Calculated properties

| compound | space group | method | remark | result | measured |
|---|---|---|---|---|---|
| CdTlGaSe2Te2 | C2 | MACE-MPA-0 (machine-learned potential) | - | energy of formation -0.4 eV/atom | - |
| PbSn3F4Br4 | Cm | rVV10 | doubtful | hole mass (harmonic mean over directions) 0.475 m_e | - |
| Au2Cu2Sn | I4mm | MACE-MPA-0 (machine-learned potential) | - | lowest optical phonon at the zone centre (negative if imaginary) 44.40 cm⁻¹ | - |
| yttrium tantalum oxide (YTaO4) | C2/m | PBEsol | - | shear modulus (Hill average) 38.86 GPa; Young's modulus (Hill average) 107.7 GPa; Poisson's ratio (Hill average) 0.386; longitudinal speed of sound in a polycrystal 5.847 km/s; transverse speed of sound in a polycrystal 2.519 km/s | YTaO4 (P2/c): Young's modulus 182 GPa (film, nanoindentation) |